Calculations on russellite bismuth tungstate with r²SCAN yield a net spin moment of 0.00 μ_B/atom.
Calculations on CsZr2As3 [P-3m1] with r²SCAN yield a volume per atom of 26.1 Å3/atom.
With r²SCAN, we obtain for tetragonal actinium palladium phosphide (AcPd2P2) [I4/mmm, #139] a volume per atom of 18.6 Å3/atom.
With r²SCAN, we obtain for Ni21Sn2P6 [Fm-3m] a volume per atom of 11.5 Å3/atom.
Calculations on pyrochlore cadmium pyroantimonate with r²SCAN+rVV10 yield a formation energy from the elements of -1.61 eV per atom.
With r²SCAN, we obtain for orthorhombic barium scandium gallium oxide (Ba2ScGaO5) [Imma, #74] a net spin moment of 0.00 μ_B/atom.
Calculations on the (001) surface of Pt13Cu2Zn5 [P4/mmm] with r²SCAN yield a surface energy of 1.88 J/m^2.
With VASP (PBE, initial state), we obtain for the Si–O–Si(O)(O) dimer capped with H2N (left) and CCH (right) at +1% applied strain an oxygen 1s binding-energy shift ΔEB of -0.32 eV and a shift in 2p binding energy of the Si atom on the right of 1.65 eV.
Calculations on the neutral VV center in 3C-SiC with Ge at both the side site and the back site under (0, +2, −2)% strain with r²SCAN energies of spin-polarised determinants yield a singlet-minus-triplet energy difference of 0.17 eV.
With PBE, we obtain for tetragonal cesium actinium osmium phosphide (CsAcOs4P4) [P4/mmm, #123] a volume per atom of 21.3 Å3/atom.
Calculations on a tetragonal BCNiTh(001) slab [P4/nmm, #129] with RPBE yield an energy of nitrogen adsorption with the revised Perdew–Burke–Ernzerhof (RPBE) functional of -0.88 eV.
With r²SCAN, we obtain for tetragonal hafnium zirconium antimonide (HfZrSb) [I4/mmm, #139] a formation energy from the elements of -0.65 eV per atom.
With r²SCAN+rVV10, we obtain for orthorhombic yttrium oxybromide [Pmmn, #59] a net spin moment of 0.00 μ_B/atom.
With VASP (PBEsol with hybrid band edges), we obtain for 10^18 cm⁻³ Ga-doped GeO2 from growth at 700 °C and anion share 0.9 an acceptor ionization energy EA of 0.178 eV.
Calculations on the TiOs (B2) system at a degree of Os richness of 0 with our DFT code (PBE, five facets) yield an averaged surface energy of 1.80 J/m^2, a dominant-facet area fraction of 57.9 % and an average surface stress f of 1.46 N/m.
With VASP (PBE), we obtain for Nb solute in Cu under −0.8 GPa at T = 560 °C (remark: positive pressure is hydrostatic tension) a solute–vacancy binding energy of 0.125 eV, a solute relaxation volume of 9.27 Å3, an attempt rate of 5.13 THz and a log10 of the solute diffusion coefficient in cm²/s of -12.47.
Calculations on delafossite CuCoO2 [R-3m] with r²SCAN yield a ρ of 6.56 g/cm^3, an energy above the convex hull of competing phases of -61 meV per atom and a cohesive energy of 4.69 eV per atom.
Calculations on tetragonal hafnium germanate [I41/amd, #141] with r²SCAN yield a ρ of 7.52 g/cm^3, an energy above the convex hull of competing phases of 23 meV per atom and a cohesive energy of 6.40 eV per atom.
Calculations on monoclinic iridium tin antimonide (IrSnSb) [P2/m, #10] with r²SCAN yield a ρ of 10.46 g/cm^3, a cohesive energy of 4.55 eV per atom and an electronic DOS g(EF) of 0.53 per eV per atom.
Calculations on Ca2ZnGe2OS6 [P-421m] with r²SCAN yield a ρ of 3.22 g/cm^3, an energy above the convex hull of competing phases of -10 meV per atom and a cohesive energy of 4.22 eV per atom.
With r²SCAN, we obtain for orthorhombic neodymium oxycarbonate [Cmcm, #63] a volume per atom of 13.6 Å3/atom.
Calculations on trigonal intermetallic Ba2IrGa [P-3m1, #164] with r²SCAN yield a net spin moment of 0.00 μ_B/atom.
Calculations on monoclinic nickel boride (Ni7B2) [C2/c, #15] with r²SCAN yield a formation energy from the elements of -0.18 eV per atom.
Calculations on monoclinic Al2Cu2S3Se [Pm, #6] with HSE06 yield a computed energy gap of 2.77 eV.
With PBE, we obtain for the (111) surface of L12 PdCu3 [Pm-3m] a work function of 4.77 eV.
Calculations on rhombohedral calcium mercury oxide (CaHgO2) [R-3m, #166] with HSE06 yield a computed Eg^dir of 4.21 eV.
With r²SCAN, we obtain for tetragonal lithium scandate [I41/amd, #141] a volume per atom of 10.1 Å3/atom.
With r²SCAN, we obtain for tetragonal lithium scandium carbide (LiScC) [P4/nmm, #129] a G of 75 GPa and an E of 180 GPa.
With r²SCAN+rVV10, we obtain for rhombohedral cesium barium bromide (CsBaBr3) [R3c, #161] a formation energy from the elements of -2.28 eV per atom.
Experimentally, BiBO3 (P21/c) has a volume of 13.07 Å³/atom (diffraction). Calculations on orthorhombic bismuth orthoborate [Pna21, #33] with r²SCAN yield a volume per atom of 12.4 Å3/atom.
Calculations on GaAs with 15% GaP, doped with 10^18.85 cm⁻³ Ge and 10^18.8 cm⁻³ Te, grown at 1000 °C with anion share 0.5 and 10^−1 bar of hydrogen, annealed at 475 °C with VASP (PBEsol) yield a log10 of the hole concentration in cm⁻³ of 12.20, a base-10 logarithm of the equilibrium solubility in cm⁻³ of 20.36 and a supersaturation (μ − μ_sat) of -0.407 eV.
Calculations on rhombohedral lithium copper niobium sulfide (LiCuNb2S4) [R-3m, #166] with r²SCAN yield an average surface energy of the equilibrium crystal shape of 1.00 J/m^2, a relative area of the most exposed facet family in the Wulff construction of 42 %, a flatness of the equilibrium crystal habit of 1.69, an elongation of the equilibrium morphology of 1 and a formation energy of a 5-nanometer particle of -1.065 eV per atom.